Cu<sub>2</sub>C<sub>2</sub>N<sub>3</sub>H<sub>2</sub>Br<sub>2</sub> in C2/c, No. 15 | DFT-r2SCAN | atomic volume 14.5 Å³ per atom [expt.: volume = 14.21 Å³/atom (90 K, diffraction)]